DFT results

KBaBiUO7 in Imma (temperature: 900, carriers: electrons, doping: 19) was studied in r2SCAN's bands with HSE06's correction to the gap (with spin-orbit coupling), where its calculated band gap with spin-orbit coupling equals 2.58 eV.

Within r2SCAN+U, Mg₃WO₆ in P2₁/c is found to have a calculated band gap of 3.75 eV.

Within isotropic Eliashberg theory in PBEsol, Tc9Ni in P21/m is found to have a superconducting temperature by isotropic Eliashberg theory of 4.7 K.

Zr₁₁VO₂₄ in P1 was studied in r2SCAN+U, where its lowest optical vibration at Γ equals 94 cm⁻¹.

Within r²SCAN, SrGe₂ in I4₁/amd is found to have a volume of 25.4 Å³ per atom. Experiment gives SrGe2 (P-3m1) a volume of 25.11 Å³/atom (diffraction).

Rb₂ZrAs₂ in P4̄m2 was studied in r2SCAN+rVV10, where its formation energy equals -0.64 eV per atom.

AlS in P6₃/mmc (bands: hse06, direction: fastest, kelvin: 300, field: 100, length: 50) was studied in ensemble Monte Carlo (on r2SCAN's valleys corrected by HSE06) (remark: still rising where the simulation ends), where its maximum drift velocity of electrons equals 1.02 10⁷ cm/s.

AuIn₃Te₅ in P1 was studied in HSE, where its calculated least direct gap equals 1.05 eV and its calculated band gap with spin-orbit coupling equals 0.83 eV.